DFT results

ScRhCuAl (F-43m) was studied in DFT-PBEsol, where its C44 equals 68.54 GPa, its Poisson's ratio (Voigt–Reuss–Hill average) equals 0.346, its polycrystalline longitudinal sound velocity equals 5.590 km/s, its polycrystalline shear wave velocity equals 2.712 km/s and its Debye temperature Θ$_{D}$ from the average sound velocity equals 370.9 K.
Cd on the Cu site in Sc$_{4}$AgCu$_{2}$Zn (R$\bar{3}$m) (sublattice concentration 1/8) was studied in r²SCAN+SOC, where its substitution energy equals -0.1 eV.
Sn$_{2}$PO$_{4}$Cl (Ama2) was studied in DFT-HSE06, where its theoretical largest energy gap near the Fermi level equals 3.540 eV and its theoretical E$_{gap}$ (HOMO-LUMO) equals 3.540 eV.
Neutral Ti on the Si site in TiRh$_{2}$Si (I4/mmm) (supercell size: 32 atoms) was studied in DFT-r2SCAN, where its average outward displacement of the defect's nearest neighbors equals 0.038 Å and its maximum host-atom displacement equals 0.063 Å.
Within SOGGA, the (100) surface of NaMg2AlSe4 (I-42m) (9.4 Å film) is found to have a theoretical electronic band gap of 1.6 eV.
Within MS1, a ScRuIn(10$\bar{1}$0) slab (P$\bar{6}$2m) (film 17.5 angstroms in thickness) is found to have a work function Φ of 4.2 eV.
A neutral Br vacancy in orthorhombic PtCs2Cl2Br2 (Pmm2, no. 25) (28-atom host supercell) was studied in DFT-PBEsol, where its theoretical largest energy gap near the Fermi level equals 0.804 eV and its theoretical E$_{gap}$ (HOMO-LUMO) equals 0.804 eV.
I on the Br site (site 2 of 3) in a sheet of AuAlClBr$_{3}$ (sublattice concentration 1/18) was studied in DFT (LDA) (remark: doubtful), where its IP equals 6.9 eV.
The (100) surface of Ag5Sn (Cmmm) (8.4 Å film) was studied in DFT-HSE06, where its work function Φ equals 4.2 eV.
a Cd$_{5}$Se$_{4}$Te(100) slab (I$\bar{4}$) (film 9.7 angstroms in thickness) was studied in DFT-HSE06, where its theoretical electronic band gap equals 1.8 eV. Experimentally, CdSe0.8Te0.2 (alloy, P63mc) has a band gap of 1.56 eV (film, optical absorption).
Ba$_{2}$GaSe (Cmcm) was studied in DFT-PBEsol, where its cell volume per atom equals 36 Å³/atom.
Within rev-vdW-DF2, La on the Hf site (site 1 of 2) in Hf$_{2}$ZrTaS$_{8}$ (P2/m) (sublattice concentration 1/4) is found to have a density of electronic states g(E) within roughly 0.4 eV on either side of the Fermi level of 0.384 states/eV per atom.
Within SevenNet-l3i5 (machine-learned potential), Nb$_{6}$Ru$_{7}$ (R$\bar{3}$m) (remark: without LO-TO splitting) is found to have a highest phonon wavenumber at q = 0 (without LO–TO splitting) of 244 cm⁻¹.
Within DFT (LDA), a Pt$_{2}$CuAl(100) slab (I4/mmm) (film 8.0 angstroms in thickness) is found to have a work function Φ of 5.2 eV.
Within DFT-r2SCAN, BaCa$_{2}$Zn$_{11}$ (Immm) is found to have a density of electronic states g(E) within roughly 0.4 eV on either side of the Fermi level of 0.329 states/eV per atom, a Hill shear modulus of 26.42 GPa, an isotropic Young's modulus in the Voigt–Reuss–Hill (VRH) scheme of 68.80 GPa, an ω$_{max}$(Γ) of the simulation cell of 225.5 cm⁻¹, a Poisson's ratio (Voigt–Reuss–Hill average) of 0.302 and a polycrystalline longitudinal sound velocity of 3.983 km/s.
Zr substituting for Nb in Nb3Mo5 (Im-3m) (1 in 12) was studied in DFT-PBEsol, where its density of electronic states g(E) within roughly 0.4 eV on either side of the Fermi level equals 0.580 states/eV per atom.
Within AM05, a Pb$_{7}$S$_{2}$Se$_{2}$Te$_{3}$(100) slab (P$\bar{1}$) (film 8.9 angstroms in thickness) (remark: doubtful: it includes the strain energy of another functional's geometry) is found to have a surface energy per unit area of 0.4 J/m².
The (100) surface of Pb3Sn2Se5 (Immm) (8.5 Å film) was studied in DFT-HSE06, where its surface energy per unit area equals 0.2 J/m².
Within DFT-HSE06, P on the N site in Ba$_{3}$NF$_{3}$ (P2$_{1}$/m) (sublattice concentration 1/4) is found to have a lattice parameter a of 7.724 Å, a lattice parameter b of 4.146 Å, a lattice parameter c of 10.70 Å, an average bond length at the dopant site (6 nearest neighbors) of 3.026 Å and a volumetric strain based on volume per atom of 4.763 %.
Within PET-OMat-S (machine-learned potential), Lu on the Bi site in bismuth oxytelluride (Bi$_{2}$O$_{2}$Te) (I4/mmm) (sublattice concentration 1/10) is found to have a substitution energy of -5.2 eV.
A neutral Al interstitial in Ag12InAl3 (P4/mmm) (32-atom cell) was studied in DFT-PBEsol, where its density of electronic states g(E) within roughly 0.4 eV on either side of the Fermi level equals 0.286 states/eV per atom.
Within AM05, Pt on the Nb site (12-fold site) in Nb$_{5}$Se$_{4}$ (I4/m) (20% Pt doping) is found to have a density of electronic states g(E) within roughly 0.4 eV on either side of the Fermi level of 0.578 states/eV per atom.
P on the N site in Ti$_{4}$SnSiN$_{2}$ (P$\bar{6}$m2) (sublattice concentration 1/8) was studied in DFT-r2SCAN, where its substitution energy equals 2.7 eV.
WMo$_{2}$S$_{5}$Te (Cm) was studied in DFT-PBEsol, where its effective mass of electrons equals 0.63 m_0.
The (111) surface of L12 AgCu3 (Pm-3m) (4.3 Å film) was studied in DFT-r2SCAN, where its density of electronic states g(E) within roughly 0.2 eV on either side of the Fermi level equals 0.282 states/eV per atom.
Within WC, In substituting for Ga in SrAu2ZnGa (I-4m2) (1 in 5) is found to have a density of electronic states g(E) within roughly 0.4 eV on either side of the Fermi level of 0.464 states/eV per atom.
Within DFT-r2SCAN, a ScCoH$_{3}$(100) slab (Cmcm) (film 5.2 angstroms in thickness) (remark: doubtful) is found to have a work function Φ of 2.9 eV.
a VW$_{4}$Si$_{3}$(101) slab (I4/mcm) (film 4.3 angstroms in thickness) was studied in DFT-r2SCAN, where its mean nearest-neighbour (NN) spacing equals 2.478 Å, its z$_{max}$ − z$_{min}$ of the slab's atomic positions equals 2.921 Å and its separation of the closest pair of atoms equals 2.397 Å.
Co$_{4}$PtNi$_{8}$ (C2/m) was studied in DFT-PBEsol, where its polycrystalline longitudinal sound velocity equals 6.022 km/s, its polycrystalline shear wave velocity equals 3.240 km/s and its Debye temperature Θ$_{D}$ from the average sound velocity equals 487.1 K.
a Pd$_{4}$As(101) slab (P$\bar{4}$2$_{1}$c) (film 7.6 angstroms in thickness) was studied in DFT-r2SCAN, where its work function Φ equals 4.5 eV.
a RbNaZnS$_{2}$(100) slab (C2/c) (film 10.1 angstroms in thickness) was studied in DFT-HSE06, where its IP equals 5.5 eV.
Within DFT-PBEsol, a neutral B interstitial in Hf4CuGa (P4/mcc) (24-atom cell) is found to have a density of electronic states g(E) within roughly 0.4 eV on either side of the Fermi level of 0.972 states/eV per atom.